Calculated properties

monoclinic Cl<sub>4</sub>Sn (P2/c), ε<sub>biax</sub> = +0.8% in the (001) plane by r²SCAN+D3(BJ) => a-axis lattice constant 6.357 Å, unit cell dimension b 7.250 Å, lattice parameter c 6.175 Å, density ρ 3.217 g/cm^3, mean nearest-neighbour (NN) spacing 2.396 Å, smallest first-neighbour distance of chlorine 2.322 Å
monoclinic ordered W<sub>0.5</sub>Mo<sub>0.5</sub>Te<sub>2</sub> (C2/m) by HSE06@PBE => computed energy band gap 1.16 eV
rhombohedral AlCu<sub>2</sub>Ir (R3m), under 2.5 GPa by r²SCAN => a-axis lattice constant 4.104 Å, lattice parameter c 20.74 Å, density ρ 11.40 g/cm^3, mean nearest-neighbour (NN) spacing 2.458 Å
orthorhombic Hg<sub>3</sub>Pb<sub>2</sub>S<sub>4</sub>Se (Imm2) by GGA-PBEsol => density ρ 6.878 g/cm^3, mean nearest-neighbour (NN) spacing 2.648 Å, a-axis lattice constant 4.283 Å, unit cell dimension b 4.329 Å, lattice parameter c 31.86 Å, ⟨d⟩ from the Hg site to its 4 NNs 2.581 Å
cubic Au (Fm-3m) by r²SCAN => elastic constant C<sub>44</sub> 26.64 GPa, polycrystalline Poisson's ratio ν (Hill average) 0.442, longitudinal sound speed in the polycrystalline material 3.111 km/s, polycrystalline shear wave velocity 1.004 km/s, Debye temperature Θ<sub>D</sub> from the average sound velocity 131.0 K; vs observed: C44 42 GPa (fcc), Poisson's ratio 0.42, longitudinal speed of sound 3200 m/s (typical value), transverse speed of sound 1200 m/s, or 1.2 km/s (293 K, hard-drawn), Debye temperature 165 K (low-temperature value)
BiInSeTe<sub>2</sub>, sheet by GGA-PBE => CBM depth below vacuum 4.90 eV
tetragonal BaO<sub>3</sub>Ti (P4mm), uniaxial strain ∥ [100]: +1% by MACE-MPA-0 (machine-learned potential) => elastic strain energy 0.736 meV/atom, σ<sub>uniaxial</sub> (tensile > 0) 1.759 GPa
orthorhombic Al<sub>2</sub>AsGaSb<sub>2</sub> (Imm2) by CHGNet 0.3.0 (machine-learned potential) => volume 27.5 Å^3/atom